Formula & Symmetry & Case & measured & Functional & Remark & Result \\
\hline
NaMgF3 & Pnma & - & - & PBE+D3 & - & single-crystal elastic constant C33 120 GPa; single-crystal elastic constant C44 39.2 GPa; single-crystal elastic constant C66 44.1 GPa \\
CuH & P63mc & - & a = 2.899, c = 4.623 Å (wurtzite) & DFT-r2SCAN & - & cell parameter a 2.830 Å; cell parameter along the c axis 4.539 Å \\
Cs$_2$Hg$_3$S$_4$ & Ibam, No. 72 & structure relaxed with r2SCAN+rVV10 & band gap = 2.81 eV (direct) & G0W0@r2SCAN, plus r2SCAN's shift by spin-orbit coupling & - & theoretical band gap 3.28 eV \\
manganese germanium diphosphide chalcopyrite & - & - & - & AM05 & - & cell parameter a 5.458 Å; cell parameter along the c axis 10.387 Å \\
YCd4O(BO3)3 & Cm & on the r2SCAN structure & - & PBE0 & - & theoretical band gap 4.48 eV \\
CsTbCdSe$_3$ & Cmcm, No. 63 & - & volume = 31.23 Å³/atom (153 K, diffraction) & vdW-DF2 & - & volume 34.7 Å3/atom \\
B2 HfRu & Pm-3m & - & formation enthalpy = -183.6 kJ/mol (calorimetry) & DFT-PBEsol & - & ΔH$_f$ -0.76 eV per atom \\
BaNd2CuO5 & P4/mbm & - & - & PBE0 & 4f moments left out & total magnetic moment per atom 0.11 μB/atom \\
alpha-Li2IrO3 & C2/m & - & a = 5.17, b = 8.937, c = 5.123 Å (powder XRD, on the paper's own axes) & DFT-r2SCAN & - & b 8.867 Å; cell parameter along the c axis 5.096 Å; lattice parameter β 109.01 ° \\
rutile TiO2 & P42/mnm & on the r2SCAN structure & refractive index = 2.9 (rutile, larger of the two principal indices), size of the birefringence = 0.287 (rutile, at 589 nm) & r2SCAN with independent particles and HSE06's gap, at long wavelengths & - & refractive index 2.45; birefringence 0.185 \\
zircon gadolinium vanadate & - & - & volume = 13.86 Å³/atom (293 K, diffraction) & r2SCANh & - & volume 13.7 Å3/atom \\
rocksalt barium oxide & Fm-3m, No. 225 & - & band gap = 3.8 eV & r2SCAN+rVV10 & - & theoretical band gap 2.27 eV \\
GdCOB & Cm, No. 8 & - & a = 8.105, b = 16.032, c = 3.56 Å (295 K, powder XRD, on the paper's own axes) & revPBE & - & cell parameter a 8.213 Å; b 16.312 Å; cell parameter along the c axis 3.614 Å; lattice parameter β 101.37 ° \\
magnesium antimonide & P-3m1, No. 164 & structure relaxed with r2SCAN+rVV10 & band gap = 0.82 eV (hexagonal) & HSE06 with spin-orbit coupling & - & theoretical band gap 0.49 eV \\
2H-tin disulfide & - & - & highest zone-centre phonon = 339 cm⁻¹ (single crystal, room-temperature far-infrared reflectivity) & PET-OMAD, harmonic, on a structure that the potential relaxed and DFT didn't & without LO-TO splitting & top zone-centre optical mode 334 cm⁻¹ \\
wolframite-type MgWO4 & P2/c & - & - & HSE06+D3 & the highest polar mode's & TO phonon frequency at Γ 909 cm⁻¹ \\
chalcopyrite silver aluminum sulfide & - & structure from r2SCAN relaxation & band gap = 3.13 eV (chalcopyrite) & HISS & - & theoretical smallest direct gap 3.74 eV \\
half-Heusler LuPtBi & F-43m, No. 216 & - & a = 6.578 Å (single crystal, X-ray diffraction) & BEEF-vdW & - & cell parameter a 6.728 Å \\
molybdenum pentafluoride & C2/m, No. 12 & - & volume = 14.65 Å³/atom (diffraction) & DFT-PBEsol & it relaxed far from the starting structure & volume 19.0 Å3/atom \\
inverse spinel magnesium indium sulfide & Imma, No. 74 & - & - & r2SCAN+D3 & - & bulk modulus 77 GPa \\
Tl$_2$Cu$_2$SnS$_4$ & Ibam, No. 72 & - & - & OFR2 & - & ΔH$_f$ -0.36 eV per atom \\
gallium arsenide & - & - & formation enthalpy = -71 kJ/mol (298 K) & vdW-DF2 & - & ΔH$_f$ -0.33 eV per atom \\
claudetite (arsenic trioxide) & - & - & band gap = 4.0 eV (monoclinic) & LAK & - & theoretical smallest direct gap 4.57 eV \\
calcite calcium carbonate & - & - & a = 4.99, c = 17.04 Å (calcite) & PBE0 & - & cell parameter a 5.002 Å; cell parameter along the c axis 17.146 Å \\
Cs$_2$ZnGe$_3$S$_8$ & P2$_1$/c, No. 14 & structure relaxed with r2SCAN+rVV10 & - & PBEsol-1/2 & it relaxed far from the starting structure & theoretical smallest direct gap 2.83 eV \\
Ba$_3$P$_3$O$_{10}$Cl & Pca2$_1$, No. 29 & - & - & DFT-HSE06 & - & theoretical band gap 7.02 eV \\
half-Heusler MnIrSn & - & - & - & r2SCAN0 & - & spin magnetic moment μ$_S$ on the manganese atom 4.28 μ_B \\
sodium chloride & - & - & bulk modulus = 24 GPa (300 K) & PBE0 & - & bulk modulus 25 GPa \\
orthorhombic cesium lead bromide & - & - & - & DFT-PBEsol & - & ΔH$_f$ -1.29 eV per atom \\
Hg$_7$InS$_6$Cl$_5$ & P-1, No. 2 & - & - & vdW-DF2 & - & cell parameter a 7.803 Å; b 10.951 Å; cell parameter along the c axis 14.411 Å; α 109.69 °; lattice parameter β 105.76 °; angle between the a and b axes 92.91 ° \\
CrB-type nickel monoboride & - & - & formation enthalpy = -0.2384 eV/atom (quoted from thermochemical reference data) & DFT-HSE06 & - & ΔH$_f$ -0.23 eV per atom \\
ilmenite NiTiO3 & R-3 & - & saturation moment per atom = 0.446 μB (in a saturating field, 1.5 K, pulsed-field magnetisation) & DFT-r2SCAN & in its own antiferromagnetic order & total magnetic moment per atom 0.00 μB/atom \\